DFT results

La1 Ni2 P2 Sr1 [P3̄m1, trigonal] by r2SCAN => volume 20 Å3/atom
MnPd4Au2 [P1] by r2SCAN => volume 16 Å3/atom
Co1 La1 Ta1 [P4/nmm, tetragonal] by r2SCAN => volume 21 Å3/atom
Ag1 As4 Ca2 Ni3 [P4̄m2, tetragonal] by r2SCAN => volume 17 Å3/atom
C₄H₁₀CoKN₂O₇ [P2/c, monoclinic] by r²SCAN+U+rVV10 => volume 10 Å3/atom [lab value: volume = 9.81 Å³/atom (173 K, diffraction)]
Mg3 Tb1 [Fm3̄m, cubic] by r2SCAN => volume 24 Å3/atom [lab value: volume = 24.27 Å³/atom (diffraction)]
Ag1 Br2 Li1 [P4̄m2, tetragonal] by r²SCAN+rVV10 => volume 27 Å3/atom
Al1 Au2 Sr1 [Pnma, orthorhombic] by r2SCAN => volume 23 Å3/atom
KRu2(P2O7)2 [P-1] by r2SCAN => volume 12 Å3/atom
Al2 Tb3 [P4₂/mnm, tetragonal] by r2SCAN => volume 26 Å3/atom
P2 Y1 Zn2 [P3̄m1, trigonal] by r2SCAN => volume 18 Å3/atom
La2CrAl3 [R-3m] by r2SCAN => volume 22 Å3/atom
CuNiMnTe3 [P21/m] by r²SCAN+rVV10 => volume 23 Å3/atom
ScMg2Ag2 [Cmmm] by r2SCAN => volume 21 Å3/atom
Bi1 Ni2 Y5 [I4/mcm, tetragonal] by r2SCAN => volume 25 Å3/atom
Al1 Sb4 Sn1 Zr10 [I422, tetragonal] by r2SCAN => volume 22 Å3/atom